First-principles data

| Compound | Space group | System | Functional | Remark | Result | expt. |
|---|---|---|---|---|---|---|
| B4N3Sb | Amm2 | fixed B4N3As cell | GFN1-xTB (tight binding) | - | DOS within ~0.2 eV of E_F 0.287 states/eV per atom | - |
| InB4P5 | R3m | - | r2SCAN | - | ρ 3.637 g/cm³; nearest-neighbor distance averaged over all atoms 2.012 Å; a-axis length 3.164 Å; cell parameter along the c axis 49.43 Å; ⟨d_NN⟩ (In site, 4-fold coordination) 3.039 Å | - |
| O | I4/mmm | at 4 GPa | optB88-vdW | - | DOS within ~0.2 eV of E_F 0.390 states/eV per atom; average Fermi velocity 5.521 10⁵ m/s | - |
| Tl2O | R-3m | under uniaxial strain of +1.5% in the [11-20] direction | rev-vdW-DF2 | - | V/N 23.4 Å³ per atom | unstrained Tl2O (R-3m): volume 22.51 Å³/atom (diffraction) |
| YTa7O19 | P-6c2 | +1% biaxial strain in the (0001) plane | PBEsol | - | static dielectric constant ε_0 42.2 | - |
| ordered TlGaSe1.5S0.5 | Fmm2 | - | r2SCAN | - | ρ 6.508 g/cm³; nearest-neighbor distance averaged over all atoms 2.580 Å; a-axis length 6.396 Å; lattice parameter b 11.38 Å; cell parameter along the c axis 11.46 Å; ⟨d_NN⟩ (Tl site, 10-fold coordination) 3.391 Å | - |
| WS3 | Pm-3m | +0.5% uniaxial strain along [111] | LDA | doubtful: the k-mesh, or the interpolation on it, may be too coarse | E_strained − E_unstrained 0.126 meV atom⁻¹; longitudinal stress in uniaxial tension (+) or compression (−) 0.332 GPa | - |
| Pt2MoTeSe5 | Cm | - | optPBE-vdW | - | DOS within ~0.2 eV of E_F 0.226 states/eV per atom | - |